| Formula | Symmetry | System | observed | Theory | Remark | Result |
|---|---|---|---|---|---|---|
| ZrPdAs | P6_3/mmc, hexagonal | Hf at the Zr position (site 1 of 2), 1 in 16 | - | HISS | - | calculated gap between filled and empty levels 0.047 eV |
| WGa4 | Im-3m, cubic | neutral antisite W on the Ga sublattice, 25-atom cell | - | DFT-HSE06 | doubtful: the moment doesn't fit the electron count, so bands are partly filled on this k-mesh | calculated gap between filled and empty levels 0.000 eV; net spin moment of the cell 3.25 μB; largest spin moment on one atom 1.877 μB |
| Pb4SnS5 | C2/m, monoclinic | neutral antisite Sn on the Pb sublattice (site 1 of 2), 30-atom cell | undoped Pb0.8Sn0.2S (alloy, Pnma): band gap 1.22 eV (295 K, diffuse reflectance) | rVV10 | - | calculated gap between filled and empty levels 0.198 eV; calculated widest gap near the Fermi level 0.202 eV |
| ordered HfS1.5Se0.5 | P3m1, trigonal | neutral S-site vacancy (site 3 of 3), 24-atom cell | - | rev-vdW-DF2 | doubtful: the moment doesn't fit the electron count, so bands are partly filled on this k-mesh | calculated gap between filled and empty levels 0.000 eV |